HISS gives Fe$_4$Pt$_3$Mn [C2/m, no. 12] a theoretical E$_{gap}$ of 0.00 eV. DFT-LDA predicts that HfS$_3$ (hafnium trisulphide) [P2$_1$/m, no. 11] (+1% uniaxial strain along [010], other dimensions held) has a theoretical E$_{gap}$ of 1.05 eV. Experimentally, unstrained HfS3 (P21/m) has a band gap of 1.95 eV. hybrid DFT (HSE06) gives Pd2SeS3 [P21] (-1.6% biaxial strain in the (001) plane) a theoretical E$_{gap}$ of 1.10 eV. hybrid DFT (HSE06) gives FeCo$_3$Si$_2$ [C2/m, no. 12] (C2/m order with 41% unlike pairs) a theoretical E$_{gap}$ of 0.00 eV. DFT (PBEsol) predicts that PdFe$_2$Te$_4$ [C2/m, no. 12] (spins parallel) has a theoretical E$_{gap}$ of 0.00 eV. hybrid DFT (HSE06) predicts that Sr2LuNbO6 [C2/m] has a theoretical E$_{gap}$ of 4.89 eV. hybrid DFT (HSE06) predicts that Zn4Sb2S [I4/mmm] has a theoretical E$_{gap}$ of 0.00 eV. hybrid DFT (HSE06) predicts that CrB$_2$ (chromium diboride) [R$\bar{3}$m, no. 166] has a theoretical E$_{gap}$ of 0.00 eV. In the lab, CrB2 (P6/mmm) shows a band gap of 0 eV (a metal, no gap). DD-r2SCANH predicts that GaAl$_6$BN$_8$ [P3m1, no. 156] has a theoretical E$_{gap}$ of 5.81 eV. HSE06@PBE gives ordered AlTa$_{0.5}$Nb$_{0.5}$O$_4$ [Cm, no. 8] (-3% biaxial strain in the (100) plane) a theoretical E$_{gap}$ of 5.87 eV. r2SCAN+D3(BJ)-ATM predicts that ordered VPdGe$_{0.5}$Si$_{0.5}$ [Pmc2$_1$, no. 26] (on the lattice of Ta2Pd2GeSi) has a theoretical E$_{gap}$ of 0.00 eV. sX-LDA gives NaAg$_3$VTe$_4$ [P$\bar{4}$3m, no. 215] a theoretical E$_{gap}$ of 0.00 eV. hybrid DFT (HSE06) predicts that PbHg$_3$Te$_4$ [Cm, no. 8] (remark: doubtful: a label or description may not fit the structure that was computed) has a theoretical E$_{gap}$ of 0.00 eV. hybrid DFT (HSE06) gives TaNb$_2$Mo$_3$ [I4/mmm, no. 139] (I4/mmm order with 67% unlike pairs) a theoretical E$_{gap}$ of 0.00 eV. hybrid DFT (HSE06) gives Pb3SnSeTe2S [Pmm2] (-0.8% biaxial strain in the (001) plane) (remark: doubtful: the cells may differ in a second way, such as a distortion that only some of them made, so their differences needn't come from the stated change) a theoretical E$_{gap}$ of 0.36 eV. DFT (r2SCAN) gives InScZnO$_4$ [R3m, no. 160] (+1% biaxial strain in the (0001) plane) a theoretical E$_{gap}$ of 2.26 eV. DFT (r2SCAN) predicts that Ge$_5$SnS$_5$Se [P3m1, no. 156] (remark: doubtful: the k-points may have missed a band edge, or a crossing of bands) has a theoretical E$_{gap}$ of 0.24 eV. hybrid DFT (HSE06) predicts that monoclinic aluminum orthoniobate (+1.5% uniaxial strain along [010], other dimensions held) has a theoretical E$_{gap}$ of 5.17 eV. MGGAC gives SnZrMoSe$_6$ [P3m1, no. 156] a theoretical E$_{gap}$ of 0.00 eV. DFT (r2SCAN) gives VReFe$_4$ [F$\bar{4}$3m, no. 216] (+2% biaxial strain in the (001) plane, other dimensions held) (remark: doubtful) a theoretical E$_{gap}$ of 0.00 eV. PBEsol+D3(BJ) predicts that ZnCu$_2$SiTe$_3$S [Pc, no. 7] has a theoretical E$_{gap}$ of 0.43 eV. mBEEF predicts that Sn$_2$H$_4$O$_2$SSe [Pc, no. 7] has a theoretical E$_{gap}$ of 2.53 eV. hybrid DFT (HSE06) predicts that AgAu$_2$Al$_3$In [Amm2, no. 38] has a theoretical E$_{gap}$ of 0.00 eV. hybrid DFT (HSE06) gives ordered Mg$_{0.25}$Cd$_{0.75}$S [R3m, no. 160] a theoretical E$_{gap}$ of 2.48 eV. hybrid DFT (HSE06) gives AuGe$_4$ [Ccce, no. 68] (+2.4% biaxial strain in the (010) plane) a theoretical E$_{gap}$ of 0.00 eV. MS1 predicts that AgCu3Au3 [I4mm] has a theoretical E$_{gap}$ of 0.00 eV. hybrid DFT (HSE06) predicts that ordered Hf$_{0.5}$Ti$_{0.5}$IrCoGa [P$\bar{4}$m2, no. 115] has a theoretical E$_{gap}$ of 0.00 eV. HSE03 gives ZrSnPtSe$_6$ [P3m1, no. 156] a theoretical E$_{gap}$ of 0.36 eV. hybrid DFT (HSE06) predicts that MgZn7Te8 [I-42m] has a theoretical E$_{gap}$ of 2.29 eV. HISS predicts that CrAlF6 [P4/mmm] (P4/mmm order with 33% unlike pairs) has a theoretical E$_{gap}$ of 5.53 eV. hybrid DFT (HSE06) gives HfSTe [F-43m] a theoretical E$_{gap}$ of 0.34 eV. MS1 gives Ge$_6$H$_{12}$N$_3$OP [R3m, no. 160] a theoretical E$_{gap}$ of 3.21 eV.